First-principles data

1. EuTe [Fm-3m]: DFT (PBEsol) mean Fermi velocity 1.567 10⁵ m/s, shear modulus (Hill average) 26.72 GPa, Young's modulus (Hill average) 65.58 GPa, elastic constant C11 112.6 GPa, elastic constant C12 3.81 GPa, elastic constant C44 15.88 GPa; vs lab value: C11 = 93.6 GPa (77.6 K), C12 = 6.7 GPa (single crystal, 77.6 K, ultrasonic velocities), C44 = 16.3 GPa (single crystal, 77.6 K, ultrasonic velocities)
2. hcp Rh: DFT (PBE) mean Fermi velocity 3.879 10⁵ m/s, shear modulus (Hill average) 102.2 GPa, Young's modulus (Hill average) 270.2 GPa, elastic constant C11 419.3 GPa, elastic constant C12 156.3 GPa, elastic constant C13 172.5 GPa; vs lab value: Rh (Fm-3m): shear modulus = 154.2 GPa, Young's modulus = 378.93 GPa (polycrystal, 298 K)
3. AuCu3-type LaPd3: SCAN mean Fermi velocity 7.915 10⁵ m/s
4. Ti2SiGe [C2/m], +5.4% shear strain between [001] and [010]: AM05 (remark: doubtful) mean Fermi velocity 3.704 10⁵ m/s
5. MgSi3 [P-6m2]: SCAN (remark: doubtful) mean Fermi velocity 12.31 10⁵ m/s
6. CaCuOSe [Pmmm], on the lattice of CaCuOS: PBE+D4 mean Fermi velocity 6.175 10⁵ m/s
7. hexagonal NiTe, (0001) in-plane biaxial strain of -0.5%: DFT-LDA (remark: doubtful) mean Fermi velocity 4.830 10⁵ m/s
8. tetragonal SbSe3 [P4/mmm], shear strain of +5.4% between the [001] and [100] directions: PBEsol+D3+SOC (remark: doubtful) mean Fermi velocity 10.32 10⁵ m/s